First-principles data

Within PBEsol+DMFT, rhombohedral La2NiVO6 (space group No. 148) (3 GPa) is found to have a computed band gap of 0.47 eV.
Within SOGGA, rhombohedral Ti3V3MoNi (space group No. 148) is found to have a density of states within about 0.4 eV of the Fermi energy of 1.251 states/eV per atom.
tetragonal CuPS3 (space group No. 136) was studied in hybrid DFT (HSE06), where its lattice parameter along the a axis equals 5.429 angstrom, its c-axis lattice parameter equals 14.85 angstrom, its mass density equals 2.893 g/cm³, its mean nearest-neighbour distance equals 2.087 angstrom, its shortest P nearest-neighbour distance equals 2.004 angstrom and its longest P–X distance (X = first-shell neighbor) equals 2.104 angstrom. In experiments on CuPS3 (P42/mnm), a = 5.256, c = 15.066 Å (X-ray diffraction).
Within DFT (PBEsol), Bi8O8Te3S (space group P4/mmm) is found to have an E_f of -0.98 eV/atom.